{"compound": "lanthanum scandate", "space_group": "C2/m", "system": "-0.5% biaxial strain in the (100) plane", "method": "DFT (PBEsol)", "calculated energy band gap [eV]": 2.98, "measured": "unstrained LaScO3 (Pnma): band gap 6.0 eV (onset of optical conductivity)"}
{"compound": "MgTiO3", "space_group": "P4mm", "method": "DFT (PBE)", "calculated energy band gap [eV]": 2.93, "measured": "MgTiO3 (R-3): band gap 3.7 eV (298 K)"}